{"compound": "Hf4ZrO10", "space_group": "C2/m", "method": "PBEsol", "minimum first-shell distance around Hf [Å]": 2.163, "largest Hf–ligand distance in the first coordination shell [Å]": 2.181}
{"compound": "Sr-åkermanite (strontium magnesium disilicate)", "space_group": "P-421m, No. 113", "method": "PBEsol+D3", "calculated direct band gap [eV]": 4.816}
{"compound": "VNb2TaO8", "space_group": "P2/m, No. 10", "system": "-1.5% biaxial strain in the (100) plane", "method": "PBE", "lattice parameter c [Å]": 9.545, "ρ_calc [g/cm3]": 6.536, "mean nearest-neighbour distance [Å]": 1.972}
{"compound": "WMoO6", "space_group": "P21/m", "method": "PBE", "heat of formation [eV/atom]": -2.06}
{"compound": "Zr3VO8", "space_group": "Pm-3m", "system": "at 2 GPa", "method": "HSE06", "total magnetic moment per atom [Bohr magnetons per atom]": 0.08}
{"compound": "RuSe2", "space_group": "Pnnm", "method": "PBE0@PBE", "calculated direct band gap [eV]": 2.505}
{"compound": "MgZn2S2Te", "space_group": "Imm2, No. 44", "method": "HSE06@PBE", "calculated direct band gap [eV]": 2.044}
{"compound": "NaAgSe", "space_group": "P4/nmm, No. 129", "method": "MACE-MPA-0 (machine-learned potential)", "elastic modulus C44 [GPa]": 13.24, "νH": 0.301, "speed of sound (longitudinal, polycrystalline) [km/s]": 3.160, "polycrystalline shear wave velocity [km/s]": 1.687, "Debye temperature from elastic wave velocities [K]": 199.3}
{"compound": "Cs5Sr2As3", "space_group": "I4/mmm, No. 139", "system": "+1.5% biaxial strain in the (100) plane", "method": "PBE", "cell volume per atom [Å³ per atom]": 44.1}
{"compound": "LuZrNbAl", "space_group": "Pmm2", "method": "LAK", "electronic DOS in a window of about ±0.2 eV centered on the Fermi energy [states/eV per atom]": 1.199, "⟨vF⟩ [10⁵ m/s]": 2.722}
{"compound": "Pt2Ga3", "space_group": "P-3m1, No. 164", "method": "AM05", "cell volume per atom [Å³ per atom]": 16.4, "experiment": "volume = 15.95 Å³/atom (diffraction)"}
{"compound": "ordered Sn0.5Si0.5O2", "space_group": "C2, No. 5", "system": "+2% uniaxial strain along [100], other dimensions held", "method": "PBE", "ΔE vs. the undeformed cell [meV atom⁻¹]": 0.568, "uniaxial stress (tension positive) [GPa]": 0.780}
{"compound": "In2GaAs2Sb", "space_group": "Cm, No. 8", "method": "PBE+D3(BJ)", "remark": "doubtful: it includes the strain energy of another functional's geometry", "heat of formation [eV/atom]": -0.15}
{"compound": "HfTi4N5", "space_group": "I4/m", "system": "-1.5% biaxial strain in the (100) plane", "method": "GFN1-xTB (tight binding)", "ΔE vs. the undeformed cell [meV atom⁻¹]": 4.684, "half-trace of the in-plane stress tensor (compression negative) [GPa]": -6.464}
{"compound": "ZrSi2GeO8", "space_group": "P-1, No. 2", "method": "LDA+U", "harmonic average of the effective mass of holes over crystal directions [m₀]": 1.610}
{"compound": "Li3Cr3SiO8", "space_group": "P2", "method": "r2SCAN", "maximum local spin moment [μB]": 2.860}